Simulation summary

Task: estimate the PBEsol result for cubic Li2S (+1.2% (111) biaxial strain).
Answer: computed lowest direct band-gap energy E_dir 4.069 eV

Experimentally, unstrained Rb (bcc, Im-3m) has a resistivity of 12.5 μΩ cm (293 K).
Task: estimate the r²SCAN result for Rb [Im-3m, No. 229] (-0.8% (001) biaxial strain) (remark: doubtful: the k-mesh, or the interpolation on it, may be too coarse).
Answer: ρ(300 K) 5.0 micro-ohm cm

Q: What does PBE give for CrB-type CaSi?
A: The D(E) averaged from about 0.2 eV below to about 0.2 eV above EF is 0.448 states/eV per atom.

Q: What does r²SCAN give for rock-salt YSe [Fm-3m, No. 225] (-1% (001) biaxial strain)?
A: The ρ(300 K) is 39.5 micro-ohm cm.

Q: What does PBEsol give for SrPb3Te4 [Pm-3m, No. 221]?
A: The E_f is -0.70 eV atom⁻¹.

Experiment gives BaSe (Fm-3m) at ambient pressure a = 6.6 Å. Experiment gives BaSe (cubic, Fm-3m) at ambient pressure a density of 5.02 g/cm³ (298 K).
Q: What does PBEsol give for B1 BaSe (at 2 GPa)?
A: The a-axis length is 6.460 Å, the ρ_calc is 5.329 g/cm^3, the mean nearest-neighbour distance is 3.230 Å, the shortest Se–neighbor distance in the first coordination shell is 3.230 Å, the distance from selenium to the furthest atom in its first coordination sphere is 3.230 Å and the relative volume variation is -4.387 %.

Task: estimate the PBE result for AgCuIn2 [Pmm2, No. 25].
Answer: D(E) averaged from about 0.2 eV below to about 0.2 eV above EF 0.295 states/eV per atom and mean Fermi speed 9.749 10⁵ m/s

Task: estimate the r²SCAN result for PbCdSe2 [R-3m].
Answer: V/N 26.0 Å^3/atom

In experiments on BN (P63mc), the Knoop hardness is 33.3 GPa (Knoop microhardness) and the longitudinal speed of sound is 16000 m/s (wurtzite, orientational average, inelastic X-ray scattering). In experiments on BN (cubic, F-43m), the Poisson's ratio is 0.12.
Q: What does PBEsol give for w-BN [P63mc]?
A: The second-order elastic constant C13 is 61.41 GPa, the second-order elastic constant C33 is 1047 GPa, the second-order elastic constant C44 is 332.9 GPa, the Poisson's ratio (Voigt–Reuss–Hill average) is 0.122, the empirically predicted hardness HV is 58.73 GPa and the vL (polycrystal) is 16.07 km s⁻¹.

Task: estimate the PBEsol result for LiBeSb [P4/nmm, No. 129].
Answer: second-order elastic constant C13 20.16 GPa, second-order elastic constant C33 62.78 GPa, second-order elastic constant C44 23.75 GPa, Poisson's ratio (Voigt–Reuss–Hill average) 0.273, vL (polycrystal) 4.148 km s⁻¹ and transverse elastic wave velocity in the polycrystal 2.318 km s⁻¹

Q: What does PBEsol give for Cu3AgO2 [R-3m, No. 166]?
A: The computed bandgap energy is 0.69 eV.

Task: estimate the r²SCAN result for A15 W3Si [Pm-3n].
Answer: D(E) averaged from about 0.2 eV below to about 0.2 eV above EF 0.414 states/eV per atom

Task: estimate the HSE06 result for Sc2GaN3 [P-3m1] (on the lattice of Sc2InN3).
Answer: computed lowest direct band-gap energy E_dir 3.192 eV

Task: estimate the MACE-MPA-0 (machine-learned potential) result for TaRuCN [P3m1, No. 156].
Answer: second-order elastic constant C11 214.7 GPa, second-order elastic constant C12 67.11 GPa, second-order elastic constant C13 69.29 GPa, second-order elastic constant C33 211.8 GPa and second-order elastic constant C44 -167.1 GPa

Measurements on unstrained AlN (2H, P63mc) find a band gap of 6.2 eV (300 K).
Task: estimate the PBE+D3(BJ) result for wurtzite AlN [P63mc] (+2% biaxial strain in the (0001) plane, other dimensions held).
Answer: computed lowest direct band-gap energy E_dir 3.792 eV

As measured, LiZnP (F-43m) has a highest zone-centre phonon of 363 cm⁻¹ (Raman scattering).
Q: What does optB88-vdW give for Nowotny–Juza LiZnP (remark: without LO-TO splitting)?
A: The highest Γ-point phonon frequency is 354 cm⁻¹.

Q: What does PBEsol give for tetragonal GeS2 [I-42d]?
A: The electron effective mass is 0.85 m0.

Q: What does LDA give for BeMoO4 [F-43m, No. 216] (remark: doubtful)?
A: The mh* (harmonic average over directions) is 2.459 m0.

Task: estimate the SCAN result for Heusler LuPd2In.
Answer: D(E) averaged from about 0.2 eV below to about 0.2 eV above EF 0.427 states/eV per atom and mean Fermi speed 7.921 10⁵ m/s

Q: What does MACE-MPA-0 (machine-learned potential) give for Li2CGe [P63/mmc]?
A: The V/N is 12.3 Å^3/atom.

As measured, SiO2 (amorphous) has an electron mass of 0.5 m_e (film, tunnelling effective mass, thermally grown thin oxide, Fowler-Nordheim tunnelling).
Task: estimate the PBE result for stishovite (SiO2) [P42/mnm, No. 136].
Answer: electron effective mass 0.42 m0

Task: estimate the r²SCAN+SOC result for NbCuRhAl [P4mm].
Answer: D(E) averaged from about 0.2 eV below to about 0.2 eV above EF 0.591 states/eV per atom and mean Fermi speed 4.203 10⁵ m/s

Q: What does PBEsol on HSE06 bands + SOC give for ordered ZnS0.5Te0.5 [R3m, No. 160] (+0.75% (0001) biaxial strain)?
A: The directionally averaged electron mobility at room temperature is 464.2 cm²/Vs, the mean μe in the strained plane at room temperature is 451.6 cm²/Vs, the μe,⊥(300 K) along the strain-plane normal is 489.3 cm²/Vs, the direction-averaged hole drift mobility at room temperature is 175.0 cm²/Vs, the average hole drift mobility in the plane of strain at room temperature is 243.1 cm²/Vs and the hole mobility perpendicular to the strained plane at room temperature is 38.68 cm²/Vs.

Q: What does PET-OMAD-S (machine-learned potential) give for AlInSb2 [P-4m2]?
A: The transverse elastic wave velocity in the polycrystal is 2.182 km s⁻¹ and the θD from elastic constants is 228.6 K.